Calculations on a (110) slab of MnCuBaSe3 (Cmcm, no. 63) (3.8 Å thick film) with DFT-r2SCAN yield a magnetic moment of 0.67 Bohr magnetons per atom.

Calculations on a (001) slab of NiPdCo (C2/m, no. 12) (10.1 Å thick film) with DFT-PBEsol yield a magnetic moment of 0.97 Bohr magnetons per atom.

With DFT-PBEsol, we obtain for a (110) slab of Al3CuNiCo (P4mm, no. 99) (4.1 Å thick film) a magnetic moment of 0.09 Bohr magnetons per atom.

With DFT-r2SCAN, we obtain for a (010) slab of NbCrCa2O6 (P21/c, no. 14) (11.0 Å thick film) (remark: not the ground state) a magnetic moment of 0.30 Bohr magnetons per atom.

With DFT-PBEsol, we obtain for a (010) slab of GdSeO3Cl (Pnma, no. 62) (10.5 Å thick film) a magnetic moment of 1.17 Bohr magnetons per atom.

Calculations on AlCoY2 (P4/mmm, no. 123) with DFT-PBEsol yield a magnetic moment of 0.15 Bohr magnetons per atom.

Calculations on a (001) slab of sodium trifluorocuprate (Pnma, no. 62) (10.7 Å thick film) with DFT-HSE06 (remark: doubtful: two programs disagree under PBEsol) yield a magnetic moment of 0.20 Bohr magnetons per atom.

Calculations on the (010) surface of Mn2Ta2O7 (C2/m) (8.9 Å film) with DFT-r2SCAN (remark: not the ground state) yield a magnetic moment of 0.91 Bohr magnetons per atom.

Calculations on a (0001) slab of cobalt metal (P6/mmm, no. 191) (3.2 Å thick film) with PBEsol+SOC yield a magnetic moment of 1.73 Bohr magnetons per atom.

Calculations on RhNiF6 (P312, no. 149) with HISS yield a magnetic moment of 0.38 Bohr magnetons per atom.

Calculations on a thin film exposing the (110) face of RhFe2Zr3 (film thickness ~9 Å, {110}-oriented with respect to the parent cubic axes, Ni in place of the outermost Fe) with DFT-r2SCAN yield a magnetic moment of 0.13 Bohr magnetons per atom.

With DFT-HSE06, we obtain for CoPtNi3 (I4mm) a magnetic moment of 1.01 Bohr magnetons per atom.

Calculations on a (001) slab of Zn6NbTi5 (Immm, no. 71) (11.9 Å thick film) with DFT-r2SCAN yield a magnetic moment of 0.37 Bohr magnetons per atom.

With DFT-PBEsol, we obtain for Ti2FeLiO6 (R3, no. 146) (remark: not the ground state) a magnetic moment of 0.50 Bohr magnetons per atom.

With DFT-r2SCAN, we obtain for the (11-20) surface of SrRuFeO6 (P312) (10.1 Å film) a magnetic moment of 0.44 Bohr magnetons per atom.

Calculations on SmSF (P4/nmm) with DFT-HSE06 yield a magnetic moment of 1.67 Bohr magnetons per atom.

With DFT-r2SCAN, we obtain for gadolinium chromate(V) zircon a magnetic moment of 1.33 Bohr magnetons per atom. When it is measured, the saturation moment per atom is 1.312 μB (powder, 4 K, SQUID magnetometry at 9 T).

Calculations on TaNbWVS8 (Pmm2) with rVV10 (remark: doubtful) yield a magnetic moment of 0.15 Bohr magnetons per atom.

Calculations on a thin film exposing the (001) face of Cu2AuPd2 (t_film ≈ 9 Å, surface ∥ parent {110}_tet, Ni replacing the outermost Pd) with HSEsol yield a magnetic moment of 0.21 Bohr magnetons per atom.

Calculations on the (010) surface of Mn3Ru2CoAs3 (Amm2) (5.5 Å film) with DFT-r2SCAN yield a magnetic moment of 1.62 Bohr magnetons per atom.

Calculations on the (001) surface of CrPd3Au (C2/c) (4.5 Å film) with DFT-PBEsol (remark: not the ground state) yield a magnetic moment of 0.74 Bohr magnetons per atom.

Calculations on a (11-20) slab of ZnCo3 (R-3m, no. 166) (7.5 Å thick film) with DFT-r2SCAN yield a magnetic moment of 1.34 Bohr magnetons per atom.

With DFT-HSE06, we obtain for Ir4FeIn3O14 (R-3m, no. 166) (remark: doubtful) a magnetic moment of 0.05 Bohr magnetons per atom.

Calculations on the (11-20) surface of AuCoO2 (R-3m) (7.2 Å film) with DFT-PBEsol yield a magnetic moment of 0.22 Bohr magnetons per atom.

With DFT-r2SCAN, we obtain for a (0001) slab of NiFe3 (R-3m, no. 166) (4.8 Å thick film) a magnetic moment of 2.38 Bohr magnetons per atom.

Calculations on Ni6PtPd5Fe2Mn2 (Fmmm, no. 69) with SOGGA11 yield a magnetic moment of 1.16 Bohr magnetons per atom.

Calculations on AgCo3Ir2 (Pmm2, no. 25) with DFT-r2SCAN yield a magnetic moment of 0.99 Bohr magnetons per atom.

With DFT-r2SCAN, we obtain for a (0001) slab of PtFe3 (P63/mmc, no. 194) (6.4 Å thick film) a magnetic moment of 2.35 Bohr magnetons per atom.

With MS-PBEl, we obtain for a (100) slab of PtIr2Fe (I-4m2, no. 119) (7.6 Å thick film) a magnetic moment of 0.92 Bohr magnetons per atom.

With DFT-PBEsol, we obtain for a thin film exposing the (101) face of Ni4Co2Zr (ca. 11 Å thick, in the ordered crystal's own setting, outermost Ni sites occupied by Pd) a magnetic moment of 0.54 Bohr magnetons per atom.

With DFT-HSE06, we obtain for a (101) slab of ordered Hf0.8Zr0.2Co (P4/mmm, no. 123) (9.2 Å thick film) a magnetic moment of 0.41 Bohr magnetons per atom.

Calculations on the (110) surface of GdCu (Pm-3m) (14.6 Å film) with DFT-HSE06 yield a magnetic moment of 3.73 Bohr magnetons per atom.